According to r2SCAN, SrTi3Au5 (P21/m) has an enthalpy of formation of -0.54 eV atom⁻¹.

According to r2SCAN, YFe5CoNi3Si4 (Ima2) has an enthalpy of formation of -0.37 eV atom⁻¹.

According to r2SCAN, BaAuInO4 (Pnna) has an enthalpy of formation of -1.65 eV atom⁻¹.

At the r2SCAN level, Li3FeN2 (I-42d) shows an enthalpy of formation of -0.54 eV atom⁻¹.

According to r2SCAN, CoPd5Ge3 (Amm2) has an enthalpy of formation of -0.40 eV atom⁻¹.

According to r2SCAN, PdHf2O6 (P2_12_12_1) has an enthalpy of formation of -2.63 eV atom⁻¹.

According to r2SCAN+U, MgMn2MoO6 (R3) has an enthalpy of formation of -2.21 eV atom⁻¹.

According to r2SCAN+rVV10, VBSeS3 (P-1) has an enthalpy of formation of -0.59 eV atom⁻¹.

At the r2SCAN level, PrCd3 (Fm-3m) shows an enthalpy of formation of -0.36 eV atom⁻¹. In the lab, it shows a formation enthalpy of -155.2 kJ/mol (298 K, solution calorimetry in liquid Sn).

According to r2SCAN, CaMnBi2 (P4/nmm) has an enthalpy of formation of -0.51 eV atom⁻¹.

According to r2SCAN, BaSrZrO4 (C2/m) has an enthalpy of formation of -3.37 eV atom⁻¹.

According to PBEsol, kappa-Fe3AlC has an enthalpy of formation of -0.22 eV atom⁻¹.